DFT results

When Pb₄Si₃C in P3m1, trigonal is calculated with DFT (LDA), the volume per atom is 25 Å³ per atom.

We ran hybrid DFT (HSE06) on cubic perovskite calcium ferrate(IV) and found that its volume per atom is 11 Å³ per atom.

When ordered Ta₀.₅Nb₁.₅Au₃ in Amm2, orthorhombic is calculated with DFT-PBEsol, the volume per atom is 17 Å³ per atom.

When AuCuBr6 in R-3 is calculated with DFT-PBEsol, the volume per atom is 26 Å³ per atom.

When Nb3Al5 in Cmmm is calculated with DFT (LDA), the volume per atom is 16 Å³ per atom.

We ran BEEF-vdW on SrCa3S4 in P4/mmm (+0.75% uniaxial strain along [110]) and found that its volume per atom is 25 Å³ per atom.

We ran r2SCAN+D3(BJ) on TiMo3S4Te4 in P3m1 (+0.5% uniaxial strain along [11-20]) and found that its volume per atom is 22 Å³ per atom.

We ran SevenNet-l3i5 (machine-learned potential) on the strontium lanthanum palladium antimonide SrLaPd₂Sb₂ in P3̄m1, trigonal and found that its volume per atom is 26 Å³ per atom.

When the magnesium hafnium arsenide MgHf₃As₄ in Pm3̄m, cubic is calculated with MACE-MPA-0 (machine-learned potential), the volume per atom is 20 Å³ per atom.

We ran DFT (r2SCAN) on the calcium platinum oxide Ca₃PtO₄ in I4/mmm, tetragonal and found that its volume per atom is 14 Å³ per atom.

We ran vdW-DF-cx on VWIrAu intermetallic in Pmmm, orthorhombic and found that its volume per atom is 15 Å³ per atom.

When ruthenia in P4₂/mnm, tetragonal (+1% equibiaxial strain in (110)) is calculated with GFN1-xTB (tight binding), the volume per atom is 11 Å³ per atom. In the lab, unstrained RuO2 (P42/mnm) shows a volume of 10.46 Å³/atom (diffraction).

We ran DFT-PBEsol on ordered SnS₀.₅Se₀.₅ in I4₁/amd, tetragonal and found that its volume per atom is 25 Å³ per atom.

We ran DFT (r2SCAN) on SnGe₄Pb in P3m1, trigonal and found that its volume per atom is 28 Å³ per atom.

We ran PET-MAD-S 1.6+D3(BJ) (machine-learned potential) on CuAu-ordered copper aluminium disulphide (at 6 GPa) and found that its volume per atom is 17 Å³ per atom. In the lab, CuAlS2 (I-42d) at ambient pressure shows a volume of 18.38 Å³/atom (diffraction).

When WCu₅ intermetallic in Cmmm, orthorhombic is calculated with DFT (r2SCAN), the volume per atom is 12 Å³ per atom.

When ScZrRuCu intermetallic in P4mm, tetragonal is calculated with DFT-PBEsol, the volume per atom is 17 Å³ per atom.

When Zr₃S₅Te in P3m1, trigonal (-1.5% uniaxial deformation along [112̄0]) is calculated with rVV10, the volume per atom is 24 Å³ per atom.

We ran rVV10 on Hf2SnPtSe8 in P3m1 and found that its volume per atom is 25 Å³ per atom.

When ordered In₀.₅Al₀.₅As₀.₅Sb₀.₅ in Pmm2, orthorhombic (at 0.5 GPa) is calculated with DFT (r2SCAN), the volume per atom is 28 Å³ per atom.

We ran r2SCAN+SOC on the lanthanum aluminum oxide La₆Al₂O in Fm3̄m, cubic (+0.75% uniaxial deformation along [110]) and found that its volume per atom is 29 Å³ per atom.

When In7P2As3Sb2 in R3m (-0.75% uniaxial strain along [1-100]) is calculated with PET-OMat-S (machine-learned potential), the volume per atom is 31 Å³ per atom.

We ran HSEsol+SOC on Ga₂InNAs₂ in Imm2, orthorhombic and found that its volume per atom is 19 Å³ per atom.

We ran MACE-MPA-0 (machine-learned potential) on 3R-silver gallate and found that its volume per atom is 13 Å³ per atom. In the lab, AgGaO2 (Pna21) shows a volume of 13.59 Å³/atom (293 K, diffraction).